Calculated properties

Calculations on Ru3As2P10 in P1 with SevenNet-l3i5 (machine-learned potential) yield an incompressibility of 132 GPa.

Experimentally, La2Ti2O7 (P21) has a volume of 12.65 Å³/atom (diffraction). Calculations on lanthanum dititanate (La2Ti2O7) in C2/m with r2SCAN meta-GGA yield an atomic volume of 17 Å³/atom.

With PET-OMat-S (machine-learned potential), we obtain for BaMg2P2 in Fddd a ΔE (vs. I4/mmm phase) of 22.31 meV per atom.

Calculations on B2NP in Pmn21 (-2.25% uniaxial strain along [010], other dimensions held) with GGA-PBEsol yield a calculated band-gap energy of 0.3 eV.

With GGA-PBEsol, we obtain for RuPtGaAl in F-43m a calculated band-gap energy of 0.0 eV.

With AFQMC, we obtain for ZnAl2SnN4 in Pm an atomization energy per atom of 4.727 eV/atom.

With SevenNet-0 (machine-learned potential), we obtain for PdNiCuSn in I-4m2 an incompressibility of 149 GPa.

As measured, SnS (Pnma) at ambient pressure has a volume of 24.54 Å³/atom (diffraction). With vdW-DF3-opt1, we obtain for α-SnS in Pnma (at 4.5 GPa) an atomic volume of 22 Å³/atom.